Simulation summary

half-Heusler PtTiGe, Bi-for-Ge substitution, 1/8 substitution
functional: DFT-LDA
remark: doubtful: it includes the strain energy of another functional's geometry
substitutional energy: 2.1 eV

GeSb2Se2Te2 (space group R3m)
functional: WC
remark: doubtful
electron effective mass m*: 0.14 mₑ

B2NP (space group Cm), C substituting for N (site 2 of 3), 1 in 6
functional: revPBE+D3(BJ)
calculated largest gap near EF: 0.325 eV
calculated energy gap between occupied and unoccupied states: 0.000 eV

KH (space group Fm-3m)
functional: PET-OMAD-S (machine-learned potential)
K0: 14 GPa
measured: bulk modulus = 15.6 GPa (powder, high-pressure X-ray diffraction)

Heusler LiAg2In (space group Fm-3m), Mg substituting for Ag, 1 in 16
functional: DFT (PBE)
remark: doubtful
substitutional energy: 0.1 eV

ordered Sn0.375Si0.125Ge0.5 (space group Cm), neutral Ge vacancy (next to 3 Ge and 1 Si), -0.5% biaxial strain in the (11-20) plane of the ordered structure, 32-atom supercell, referenced to the pure elements
functional: DFT (PBE)
remark: doubtful
E_form: 1.8 eV

ordered AlP0.5As0.5(11-20) surface (space group R3m), d_slab = 17.7 Å
functional: PBEsol+D3(BJ)
E_vac − E_VBM: 5.4 eV

Hg2PBr(11-20) surface (space group R3m), d_slab = 8.6 Å
functional: DFT (PBE)
calculated minimum direct energy gap: 1.207 eV

LiCuClBr (space group P3m1), (11-20) surface, 7.8 Å film
functional: hybrid DFT (HSE06)
calculated VBM–CBM gap: 4.1 eV

Pb3S2Se (space group P-1)
functional: DFT (PBE)
calculated largest gap near EF: 0.410 eV
calculated energy gap between occupied and unoccupied states: 0.410 eV

ZnCdSrAs2 (space group P3m1)
functional: PET-OMAD-S (machine-learned potential)
volume per atom: 24 Å^3/atom

Zr2HfCN2 (space group P3m1)
functional: MACE-MPA-0 (machine-learned potential)
G_Hill: 162.2 GPa
modulus of elasticity (Hill average): 402.7 GPa
single-crystal elastic constant C11: 472.6 GPa
single-crystal elastic constant C12: 149.2 GPa
single-crystal elastic constant C13: 164.0 GPa
single-crystal elastic constant C33: 437.0 GPa

diamond-cubic Ge(111) surface, 13.1-Å-thick slab passivated with hydrogen
functional: DFT (PBE)
E_vac − E_VBM: 4.3 eV

ordered TaW0.5Mo0.5Si4(010) surface (space group Cmm2), d_slab = 4.0 Å
functional: DFT (r2SCAN)
specific surface energy: 2.3 J/m²

HgTe (space group F-43m), (110) surface, 9.2 Å film
functional: DFT (PBE)
electron affinity (EA): 4.1 eV
measured: HgTe (F-43m): electron affinity = 5.5 eV

InB2PAs2 (space group P3m1), C-for-B substitution (next to 4 As), 1/8 substitution
functional: PET-OMAD-S (machine-learned potential)
substitutional energy: 2.6 eV